caesium zirconium chloride (space group P-3m1), +1% uniaxial strain parallel to [1-100] / vdW-DF-cx / volume 30.2 Å^3/atom; vs measured: unstrained Cs2ZrCl6 (Fm-3m): volume = 31.50 Å³/atom (diffraction)
Sc2Se (space group P-3m1) / PBEsol / electrical resistivity at 300 K 69.6 micro-ohm cm
MgSiF6 (space group Fm-3m) / PBEsol / lattice parameter a 7.338 angstrom / ρ_calc 2.797 g/cc / average nearest-neighbour interatomic distance 1.732 angstrom
Bi2Si2O7 (space group C2/m) / PBEsol / enthalpy of formation -2.14 eV per atom
Ba3In2Zn (space group P4/mmm) / PBEsol / frequency of the lowest Γ-point optical mode (negative values denote imaginary frequencies) 47.84 cm^-1
K2LiAs (space group R3m) / LDA / enthalpy of formation -0.45 eV per atom
LiMgIrSn (space group F-43m) / r2SCAN / enthalpy of formation -0.49 eV per atom
BaCaPdGa (space group R3m) / TM / electronic density of states near the Fermi level (within about 0.2 eV) 0.966 states/eV per atom
YPd5Sn (space group P4/mmm) / PBEsol / frequency of the lowest Γ-point optical mode (negative values denote imaginary frequencies) 99.94 cm^-1 / basal-plane resistivity due to electron-phonon scattering at 300 K 7.055 micro-ohm cm / phonon resistivity ρph parallel to c at T = 300 K 8.044 micro-ohm cm / dimensionless electron–phonon coupling λel-ph 0.094 / electron MFP at 300 K 35.99 nm
MoMn2Al (space group Fm-3m), -4.5% biaxial strain in the (001) plane / HSE06 (remark: doubtful) / computed bandgap energy 0.00 eV
Nb2RuAl3 (space group P63/mmc) / HSE12s+SOC / electronic density of states near the Fermi level (within about 0.4 eV) 0.522 states/eV per atom
titanium trialuminide (space group Fmmm) / LDA / electronic density of states near the Fermi level (within about 0.4 eV) 0.469 states/eV per atom
TaNbCSn (space group P-3m1), cell parameters taken from VNbCSn / HSE06 / electronic density of states near the Fermi level (within about 0.2 eV) 0.319 states/eV per atom
ordered In0.5Al0.5As0.25Sb0.75 (space group Pmm2) / HSE06 / computed Eg (direct) 0.974 eV
Ca2IrRhN2 (space group Pmmm) / LDA / volume 15.1 Å^3/atom
Zr2NiPb (space group P21/m), cell parameters taken from Zr2NiGe / HSE06 / computed bandgap energy 0.00 eV
TiIrCoGe (space group I-4m2), -1% uniaxial strain along [001] / PET-OMat-S (machine-learned potential) (remark: without LO-TO splitting) / top zone-centre optical mode 273 cm^-1
PbBi2ZrO6 (space group R3) / PBEsol / computed Eg (direct) 2.415 eV
MnPbSeTe (space group Pmn21) / rVV10 (remark: not the ground state) / net spin moment 1.24 μB/atom
TaMoIr2 (space group Cmmm) / optB88-vdW / electronic density of states near the Fermi level (within about 0.2 eV) 0.758 states/eV per atom / average vF 5.416 10⁵ m/s
RuNiCu (space group P3m1) / r2SCAN / enthalpy of formation 0.19 eV per atom
ordered Sn0.25Si0.375Ge0.375 (space group Pm), +2% uniaxial strain parallel to [001] / LDA / ΔE vs. the undeformed cell 3.495 meV per atom / uniaxial stress (tension positive) 2.359 GPa
Zr2CuSb3 (space group P-4m2) / PBEsol / electrical resistivity at 300 K 43.2 micro-ohm cm
gallium(III) antimonide, strained +2.4% in shear between [001] and [110] / HSE06 / computed bandgap energy 0.72 eV; vs measured: unstrained GaSb (zincblende, F-43m): band gap = 0.81 eV (4 K)